Crystal	Symmetry	System	Theory	Result	observed
chalcopyrite CuInSe₂	I4̄2d, #122	under uniaxial strain of +1.6% in the [110] direction	r2SCAN	cell volume per atom 25 Å³ per atom	unstrained CuInSe2 (I-42d): volume 24.29 Å³/atom (diffraction)
SnPbSi	Imm2	-	HSE12s	computed band gap 0.0 eV	-
Sc₂Zr₂CoNiZn₂	I4mm, #107	-	r2SCAN	softest optical mode frequency at q = 0 (negative if unstable) 70.68 cm⁻¹	-
Na₂CaZnF₆	Fm3̄m, #225	-	PBEsol+D3	computed band gap 4.1 eV	-
In₂BAl₂Sb₅	Imm2, #44	-	r2SCAN+SOC	cell volume per atom 29 Å³ per atom	-
MnRhPtAu	Pmmm, #47	-	r2SCAN	near-Fermi-level density of states (DOS, window half-width ≈ 0.4 eV) 0.876 states/eV per atom; maximum phonon frequency at Γ (simulation cell) 210.0 cm⁻¹; largest on-site spin moment 4.188 μ_B	-
BeZn₂CdSe₄	P4̄2m, #111	-	r2SCAN	hole effective mass mh* harmonically averaged over directions 0.327 mₑ; maximum phonon frequency at Γ (simulation cell) 430.3 cm⁻¹; alloy formation enthalpy from the P4̄3m parent compounds BeZn₃Se₄ and BeCd₃Se₄ 15.86 meV per atom	-
Ba₃SSe₂	C2/c, #15	-	r2SCAN	softest optical mode frequency at q = 0 (negative if unstable) 64.46 cm⁻¹; κl,avg (300 K) 4.161 W m-1 K-1; average κL at 300 K (isotopically pure) 4.194 W m-1 K-1	-